Fe2Pt3Ni3 (space group P4mm) / EAM (force field) (remark: without LO-TO splitting) / highest zone-center phonon frequency 285 cm-1
L12 lanthanum tristannide / TPSS (remark: without LO-TO splitting) / highest zone-center phonon frequency 147 cm-1
In₄SbAlN₆ (space group P3m1) / PET-MAD-S 1.6 (machine-learned potential) (remark: without LO-TO splitting) / highest zone-center phonon frequency 748 cm-1
CsRbAgInCl₆ (space group F-43m) / PET-MAD-S 1.6 (machine-learned potential) (remark: without LO-TO splitting) / highest zone-center phonon frequency 292 cm-1
Mn₆AgZnN₂ (space group P4/mmm) / MACE-MPA-0 (machine-learned potential) (remark: without LO-TO splitting) / highest zone-center phonon frequency 573 cm-1
Zr2GeSiO8 (space group I-4) / DFT-PBEsol (remark: without LO-TO splitting) / highest zone-center phonon frequency 841 cm-1
ordered In₀.₅Ga₀.₅As (space group P3m1), on the lattice of InGaP2 / PET-MAD-S 1.6+D3(BJ) (machine-learned potential) (remark: without LO-TO splitting) / highest zone-center phonon frequency 291 cm-1
ordered Si₀.₅Ge₀.₂₅Sn₀.₂₅ (space group R3m), +0.8% uniaxial strain along [1-100] / DFT (r2SCAN) (remark: doubtful: differences from other cells or methods may come from unequal k-meshes, smearings or other settings; without LO-TO splitting) / highest zone-center phonon frequency 388 cm-1
Cd₂Sn₂S₃Te (space group Pmmm) / PET-OMat-S (machine-learned potential) (remark: without LO-TO splitting) / highest zone-center phonon frequency 216 cm-1
HfZrSn₂O₈ (space group Pmmm) / DFT (r2SCAN) (remark: without LO-TO splitting) / highest zone-center phonon frequency 794 cm-1
LaRu₃Si₂ (space group P6/mmm), +1.5% uniaxial strain along [0001] / MACE-MPA-0 (machine-learned potential) (remark: without LO-TO splitting) / highest zone-center phonon frequency 369 cm-1
AgCuMg₂ (space group P4/mmm) / DFT-PBE (remark: without LO-TO splitting) / highest zone-center phonon frequency 260 cm-1
KTaO3 (space group Pm-3m), -3% biaxial strain in the (001) plane / DFT-PBEsol (remark: without LO-TO splitting) / highest zone-center phonon frequency 648 cm-1; vs observed: unstrained KTaO3 (Pm-3m): highest zone-centre phonon 546 cm⁻¹ (single crystal, 300 K, hyper-Raman scattering)
ordered Sn₀.₅Ge₀.₅O₂ (space group I-4m2), +2.4% uniaxial strain along [001], other dimensions held / DFT (r2SCAN) (remark: without LO-TO splitting) / highest zone-center phonon frequency 801 cm-1
wurtzite gallium arsenide (space group P6₃mc), +2.4% biaxial strain in the (0001) plane / PET-OMat-S+D3(BJ) (machine-learned potential) (remark: without LO-TO splitting) / highest zone-center phonon frequency 252 cm-1; vs observed: GaAs (P63mc): highest zone-centre phonon 267 cm⁻¹ (nanostructure, Raman scattering at room temperature)
PbMgBr₂I₂ (space group Pmm2) / MACE-MPA-0+D3(BJ) (machine-learned potential) (remark: doubtful: it relaxed to a cell whose proportions differ from the given one's by over 8%; without LO-TO splitting) / highest zone-center phonon frequency 266 cm-1